KF in Fm-3m, at 10 GPa / GW (G₀W₀@PBE) / computed bandgap 10.89 eV; vs observed: KF (NaCl structure, Fm-3m) at ambient pressure: band gap = 10.72 eV
BaSrHfZrO6 in No. 216 / DFT-PBE / computed bandgap 3.40 eV
MgSiN2 (magnesium silicon nitride) in No. 160, -1.5% equibiaxial strain in (0001) / DFT-PBE / computed bandgap 1.58 eV; vs observed: unstrained MgSiN2 (wurtzite-type superstructure, orthorhombic, Pna21): band gap = 5.6 eV (powder, X-ray absorption and emission spectroscopy)
WMoSe4 in P-6m2 / r²SCANh / computed bandgap 1.34 eV; vs observed: Mo0.5W0.5Se2 (monolayer, P63/mmc): optical gap = 1.57 eV (monolayer, 300 K, photoluminescence)
SnO2 (tin(IV) oxide) in No. 181 / DFT-PBE / computed bandgap 2.01 eV; vs observed: SnO2 (phase not stated): band gap = 3.6 eV (macroscopic bulk)
CdZn2O3 in No. 8, strained +2.25% in shear between [100] and [010] / PBEsol+D3(BJ) / computed bandgap 0.17 eV
B2NP in No. 160, +3% equibiaxial strain in (0001) / DFT-r2SCAN / computed bandgap 0.90 eV
WMo6C7 in No. 187 / WC / computed bandgap 0.00 eV